{"formula": "Ir4CuPd3", "sg": "C222", "xc": "r2SCAN", "volume [Å³ per atom]": 14}
{"formula": "CZGS (Cu2ZnGeS4)", "sg": "C2, no. 5", "xc": "PET-OMAD-S (machine-learned potential)", "volume [Å³ per atom]": 18}
{"formula": "Co3IrTi2", "sg": "Pmn2_1, no. 31", "xc": "HSE06", "remark": "doubtful: it relaxed to a cell whose proportions differ from the given one's by over 8%", "volume [Å³ per atom]": 12}
{"formula": "Ca2N2Rh", "sg": "I4/mmm, no. 139", "xc": "optB88-vdW", "volume [Å³ per atom]": 16}
{"formula": "AsFSrZn", "sg": "P4/nmm, no. 129", "xc": "r2SCAN", "volume [Å³ per atom]": 19}
{"formula": "SrMnNiAs2", "sg": "I-4m2", "xc": "PBEsol", "volume [Å³ per atom]": 18}
{"formula": "AlNbNi2", "sg": "P4/mmm, no. 123", "xc": "PBEsol", "volume [Å³ per atom]": 13}
{"formula": "CCr4P3", "sg": "C2, no. 5", "xc": "MACE-MPA-0 (machine-learned potential)", "volume [Å³ per atom]": 11}
{"formula": "RhRu5", "sg": "P-6m2, no. 187", "xc": "PBEsol", "volume [Å³ per atom]": 13}
{"formula": "GeO8SiSnZr", "sg": "Pm, no. 6", "xc": "rigid-ion Morse (force field)", "volume [Å³ per atom]": 11}
{"formula": "Bi2AsS", "sg": "R-3m", "xc": "PBEsol", "volume [Å³ per atom]": 25}
{"formula": "AsCa2H", "sg": "P4/nmm, no. 129", "xc": "PBEsol+D4+SOC", "volume [Å³ per atom]": 19}
{"formula": "CaPSe3", "sg": "P2_1/c, no. 14", "xc": "PBEsol", "volume [Å³ per atom]": 24, "measured": "volume = 24.90 Å³/atom (diffraction)"}
{"formula": "Na2RbSe4Ta", "sg": "I-42m, no. 121", "xc": "HSE06", "volume [Å³ per atom]": 32}
{"formula": "Mg2Pd4Sc3", "sg": "P-3m1, no. 164", "xc": "r2SCAN", "volume [Å³ per atom]": 18}
{"formula": "Ag2LaSr3Zn2", "sg": "Cm, no. 8", "xc": "HSE06", "volume [Å³ per atom]": 31}
{"formula": "KRbSn2S3", "sg": "R-3m", "xc": "PBEsol", "volume [Å³ per atom]": 34}
{"formula": "MoRh6Ge", "sg": "P4/mmm", "xc": "r2SCAN", "volume [Å³ per atom]": 14}
{"formula": "tantalum(IV) sulfide (TaS2)", "sg": "Cm, no. 8", "xc": "rev-vdW-DF2", "volume [Å³ per atom]": 19, "measured": "TaS2 (Fmm2): volume = 35.06 Å³/atom (diffraction)"}
{"formula": "ordered Sc2Te0.25S0.75", "sg": "I4mm, no. 107", "xc": "PBEsol", "volume [Å³ per atom]": 21}
{"formula": "TiPdIn", "sg": "P63/mmc", "xc": "PBEsol", "volume [Å³ per atom]": 17}
{"formula": "AgBaSbSe3", "sg": "P2_1/m, no. 11", "xc": "r2SCAN", "volume [Å³ per atom]": 28}
{"formula": "Bi3AsS3", "sg": "P21/m", "xc": "r2SCAN", "volume [Å³ per atom]": 28}
{"formula": "AlLaZn", "sg": "C2/m, no. 12", "xc": "MACE-MPA-0 (machine-learned potential)", "volume [Å³ per atom]": 23}